DFT results

Q: What does GGA-PBEsol give for C1 Si3 [C2/m, No. 12] (under biaxial strain of -1.5% in the (001) plane) (remark: without LO-TO splitting)?
A: The top zone-centre optical mode is 755 cm^-1.

Q: What does GGA-PBEsol give for the gold copper gallium oxide AuCuGa2O4 [P-6m2, No. 187] (remark: without LO-TO splitting)?
A: The top zone-centre optical mode is 728 cm^-1.

Q: What does LC-ωPBE give for kesterite Ag2ZnSnS4 (pressure: 8 GPa) (remark: without LO-TO splitting)?
A: The top zone-centre optical mode is 425 cm^-1.

Task: estimate the r²SCAN result for Cu2MgSnSSe3 [Cm] (on the lattice of Cu2CdSnSSe3) (remark: without LO-TO splitting).
Answer: top zone-centre optical mode 317 cm^-1

Q: What does HSE give for the Y-Cu-Ga compound YCuGa5 [P4/mmm, No. 123] (remark: without LO-TO splitting)?
A: The top zone-centre optical mode is 221 cm^-1.

Q: What does SevenNet-0 (machine-learned potential) give for the Hf-Zn-Cu compound Hf4ZnCu [P4/mmm, No. 123] (remark: without LO-TO splitting)?
A: The top zone-centre optical mode is 145 cm^-1.

Task: estimate the r²SCAN result for the silver zinc lead sulfide Ag2ZnPbS4 [I-4, No. 82] (under biaxial strain of -0.5% in the (001) plane) (remark: without LO-TO splitting).
Answer: top zone-centre optical mode 297 cm^-1

Task: estimate the GGA-PBEsol result for Al2 Au2 Cu1 Sc2 Zn1 [P-4m2, No. 115] (remark: without LO-TO splitting).
Answer: top zone-centre optical mode 282 cm^-1

Task: estimate the GGA-PBEsol result for Br5 Cl1 Sn2 Sr1 [Cm, No. 8] (remark: without LO-TO splitting).
Answer: top zone-centre optical mode 173 cm^-1

Q: What does PET-OMat-S+D3(BJ) (machine-learned potential) give for the magnesium vanadium oxide MgVO3 [Cmcm, No. 63] (under uniaxial strain of -1% in the [001] direction) (remark: without LO-TO splitting)?
A: The top zone-centre optical mode is 966 cm^-1.

Task: estimate the GGA-PBEsol result for Ca1 O6 Si1 Te1 [P-6c2, No. 188] (under uniaxial strain of +4.5% in the [0001] direction) (remark: without LO-TO splitting).
Answer: top zone-centre optical mode 796 cm^-1

Task: estimate the GGA-PBEsol result for Bi1 O5 P1 [C2/c, No. 15] (remark: without LO-TO splitting).
Answer: top zone-centre optical mode 999 cm^-1

Task: estimate the GGA-PBEsol result for the rubidium ruthenium fluoride RbRuF6 [R-3m, No. 166] (remark: without LO-TO splitting).
Answer: top zone-centre optical mode 640 cm^-1

Q: What does MACE-MPA-0 (machine-learned potential) give for the Ti-Ni-In compound TiNi2In [Fm-3m, No. 225] (remark: without LO-TO splitting)?
A: The top zone-centre optical mode is 185 cm^-1.

Task: estimate the r²SCAN result for the Y-Au-Li compound Y4Au3Li [P4/mmm, No. 123] (under biaxial strain of -2.4% in the (001) plane) (remark: without LO-TO splitting).
Answer: top zone-centre optical mode 330 cm^-1

Experiment gives Se (chain-structured selenium, P3121) at ambient pressure a highest zone-centre phonon of 236 cm⁻¹ (powder, Raman spectroscopy).
Task: estimate the r²SCAN+D3(BJ) result for trigonal Se (pressure: 4 GPa) (remark: without LO-TO splitting).
Answer: top zone-centre optical mode 214 cm^-1

Task: estimate the PET-OMAD-S (machine-learned potential) result for Cd5HgZn2Te8 [P3m1] (remark: without LO-TO splitting).
Answer: top zone-centre optical mode 182 cm^-1

Q: What does PET-OMAD-S (machine-learned potential) give for the rubidium tantalum niobium oxide Rb2TaNbO6 [R3m, No. 160] (remark: without LO-TO splitting)?
A: The top zone-centre optical mode is 851 cm^-1.

Q: What does GGA-PBEsol give for the strontium lanthanum oxide SrLaO4 [Cm, No. 8] (remark: without LO-TO splitting)?
A: The top zone-centre optical mode is 1022 cm^-1.

Task: estimate the GGA-PBEsol result for α-Zn2V2O7 (under uniaxial strain of -1% in the [001] direction) (remark: without LO-TO splitting).
Answer: top zone-centre optical mode 965 cm^-1

Q: What does r²SCAN give for HfPt4 [I4/m] (on the lattice of VPt4) (remark: without LO-TO splitting)?
A: The top zone-centre optical mode is 181 cm^-1.

Task: estimate the GGA-PBEsol result for the copper manganese selenide Cu4MnSe4 [I-42m, No. 121] (pressure: 4 GPa) (remark: without LO-TO splitting).
Answer: top zone-centre optical mode 277 cm^-1

Q: What does GGA-PBEsol give for MgYZn2In [I-4m2] (remark: without LO-TO splitting)?
A: The top zone-centre optical mode is 264 cm^-1.

Q: What does r²SCAN give for the gallium indium nitride Ga3InN4 [R3m, No. 160] (remark: without LO-TO splitting)?
A: The top zone-centre optical mode is 729 cm^-1.